Crystal	Space group	Case	Theory	Remark	Result	measured
Hf3Zr2Se10	P-3m1	neutral interstitial H atom, 45-atom cell, μi = μi(pure element)	PBE+D3(BJ)	-	defect formation enthalpy ΔHf 1.0 eV	-
Al4As3Sb	Cm	-	GFN1-xTB (tight binding)	-	V/N 23 Å3/atom	-
AlN	-	isolated sheet	DFT (r2SCAN)	-	valence band maximum below the vacuum level 5.6 eV	-
alpha-Bi2O3	P21/c	-	SevenNet-l3i5 (machine-learned potential)	-	formation energy per atom -1.2 eV atom⁻¹	formation enthalpy = -574 kJ/mol (monoclinic, 298 K)
Mg3Cd	-	(111)-cut slab, ca. 8 Å thick	DFT (PBEsol)	doubtful	N(E) within ~0.2 eV of EF 0.537 states/eV per atom	-
CdMn3Se4	P3m1	Bi atom occupying a Se lattice site (site 4 of 4), 25% Bi doping, +2.4% biaxial strain in the (0001) plane	DFT (PBE)	-	lattice constant a 4.356 Å; c 14.09 Å; average nearest-neighbor distance at the 4-coordinate dopant site 2.812 Å; change in average atomic volume 5.197 %	-
TiNi2Al	Fm-3m	-	AM05	-	N(E) within ~0.4 eV of EF 0.789 states/eV per atom	-
Ta3S2O2	Pm	-	DFT (PBEsol)	-	calculated VBM–CBM gap 0.0 eV	-
hessite (Ag2Te)	-	(0 1 0) surface, slab thickness = 6.8 Å	vdW-DF-cx	doubtful: it includes the strain energy of another functional's geometry	E_surf 0.5 J m⁻²	-
ZrTiPd2Si4	Pm	neutral Si vacancy (site 2 of 4), 32-atom cell, from the pure elements	DFT (r2SCAN)	doubtful: it includes the strain energy of another functional's geometry	defect formation enthalpy ΔHf 0.6 eV	-
Be3ZnSTeSe2	Cm	(010) surface, 3.8 Å film	DFT (LDA)	-	EA 3.7 eV	-
gamma-CuCl	-	-	DFT (PBE)	-	lattice constant a 5.441 Å; density 4.083 g cm⁻³; avg. NN distance rNN 2.356 Å; shortest nearest-neighbor distance 2.356 Å	a = 5.41 Å (zincblende (B3), 298 K), density = 4.136 g/cm³ (nantokite, 298 K)
Ge2SSe	Pm	isolated sheet, layer count 2	HSE06@PBE	-	calculated VBM–CBM gap 1.7 eV	bulk Ge2SSe (alloy, Pnma): band gap = 1.28 eV (optical absorption)
FeNi3B4	Amm2	-	DFT (PBE)	doubtful: it includes the strain energy of another functional's geometry	formation energy per atom -0.3 eV atom⁻¹	-
BiSbAs2O8	Pm	-	DFT (PBEsol)	-	lattice constant a 4.804 Å; b-axis length 7.155 Å; c 5.183 Å; density 5.722 g cm⁻³; avg. NN distance rNN 1.766 Å; lattice angle β of the conventional cell 97.50 deg	-
ilmenite-type LiNbO3	R-3	neutral Nb-on-Li antisite, 40-atom cell, from the pure elements	DFT (PBEsol)	-	defect formation enthalpy ΔHf 2.5 eV	-